Calculated properties

compound  space group  system  method  remark  result  measured
WMoSe4  P-6m2  -  PET-MAD-S 1.6+D3(BJ) (machine-learned potential)  -  average volume per atom 20.8 Å³/atom  -
BrClV  #8  at 2 GPa  PBE0  doubtful: differences from other cells or methods may come from unequal k-meshes, smearings or other settings  max. atomic spin moment ms 2.433 Bohr magnetons  -
SeSnTe  #186  at 1 GPa  vdW-DF-C09  -  calculated electronic band gap 0.00 eV  -
S3Sb2  #166  -  PBE+D3(BJ)  -  formation energy -0.35 eV atom⁻¹  S3Sb2 (Pnma): formation enthalpy -35.7 kcal/mol (291 K)
EuGe4Si2  Cmcm  -  PBE+U  -  average volume per atom 21.6 Å³/atom  -
β-Mg2Si  -  -  SevenNet-l3i5 (machine-learned potential)  -  average volume per atom 21.4 Å³/atom  volume 21.22 Å³/atom (diffraction)
Se3SnSr  #194  on the lattice of SrSnS3  PBEsol  -  mean nearest-neighbour distance 2.794 Å; mean distance d_avg of the 2 nearest atoms from the Se site 2.653 Å  -
InNaO  #123  -  r2SCAN  -  density of electronic states g(E) within roughly 0.2 eV on either side of the Fermi level 0.196 states/eV per atom  -
AlAsClCu  #160  -2.4% biaxial strain in the (0001) plane  PBEsol+U  -  hole effective mass mh* harmonically averaged over directions 0.292 m0; strain energy Es 9.836 meV/atom; average in-plane normal stress (+ tensile, − compressive) -3.102 GPa  -
InNaSTe  #24  -  PBEsol  -  me* 0.20 m0  -
α-GeS  -  -1% uniaxial strain along [001]  LDA  -  me* 0.19 m0  -
N2RuTa  #187  -  PBE  -  density of electronic states g(E) within roughly 0.2 eV on either side of the Fermi level 0.900 states/eV per atom; mean Fermi speed 2.576 10⁵ m/s  -
O12Si3Sn2Ti  #3  -1% biaxial strain in the (100) plane  r2SCAN  -  me* 0.84 m0  -
AlGa2InO6  #146  -1% biaxial strain in the (0001) plane  PBE  -  relative change in the (0001) interplanar spacing 0.721 %  -
CoWP  Pnma  +1% uniaxial strain along [010]  r2SCAN  -  average volume per atom 12.0 Å³/atom  -
AlGaO3  #160  -  r2SCAN  doubtful  density of electronic states g(E) within roughly 0.2 eV on either side of the Fermi level 0.032 states/eV per atom  -
wurtzite InSb  #186  -  PBE  doubtful  GH 17.92 GPa; isotropic Young's modulus in the Voigt–Reuss–Hill (VRH) scheme 46.20 GPa; C11 61.65 GPa; C12 28.47 GPa; C13 18.05 GPa; C33 75.82 GPa  InSb (F-43m): shear modulus 22.1 GPa (isotropic average of measured elastic constants); InSb (zincblende, F-43m): Young's modulus 61.9 GPa (isotropic polycrystal average)
inverse spinel Ga2MgO4  #74  -  MACE-MPA-0+D3(BJ) (machine-learned potential)  -  formation energy -2.38 eV atom⁻¹  -
MgHf2O5  Cmcm  -  LDA  doubtful: it includes the strain energy of another functional's geometry  formation energy -3.74 eV atom⁻¹  -
Br5CoCs3  #140  -  LDA  -  average volume per atom 34.9 Å³/atom  volume 37.39 Å³/atom (diffraction)
CGe4Si3Sn2  #44  -1% biaxial strain in the (001) plane  PET-OMAD-S (machine-learned potential)  -  average volume per atom 20.9 Å³/atom  -
GaNi5Zn4  #83  -  r2SCAN  -  average volume per atom 11.6 Å³/atom  -
LiBiTeO6  Imma  -  r²SCAN+rVV10  -  hole effective mass mh* harmonically averaged over directions 3.038 m0  -
HfN2Ti  #187  -  PET-OMAD-S (machine-learned potential)  -  GH 149.0 GPa; isotropic Young's modulus in the Voigt–Reuss–Hill (VRH) scheme 371.2 GPa; C11 466.8 GPa; C12 153.8 GPa; C13 106.2 GPa; C33 520.1 GPa  -
α-GeTe  #160  -  GW (G0W0 from PBE)  -  calculated electronic band gap 0.68 eV  optical gap 0.5 eV
NiPtZr2  #123  -  PET-OMat-S (machine-learned potential)  -  C44 26.32 GPa; VRH Poisson's ratio 0.450; polycrystalline longitudinal sound velocity 4.019 km/s; transverse elastic wave velocity in the polycrystal 1.210 km/s; Debye temperature derived from elastic moduli 157.5 K  -
P2Re3S3  #189  -  PET-OMAD-S (machine-learned potential)  without LO-TO splitting  highest optical phonon frequency at Γ 412 cm⁻¹  -
InN8Sc6Y  #12  -  PBE  -  calculated electronic band gap 0.44 eV  -
BInPSb  #25  -  r2SCAN  -  density of electronic states g(E) within roughly 0.2 eV on either side of the Fermi level 0.427 states/eV per atom; mean Fermi speed 6.927 10⁵ m/s  -
GeHfO8SiSn  #44  -  PBE  doubtful: it includes the strain energy of another functional's geometry  formation energy -2.16 eV atom⁻¹  -
Mg4O7Zn3  #166  +0.75% uniaxial strain along [0001]  PBEsol  -  hole effective mass mh* harmonically averaged over directions 1.105 m0; strain energy Es 0.416 meV/atom; uniaxial stress σ (positive in tension) 2.106 GPa  -
HgSe2Zn  #156  +3% shear strain between [11-20] and [1-100]  PBEsol  -  calculated electronic band gap 0.00 eV  -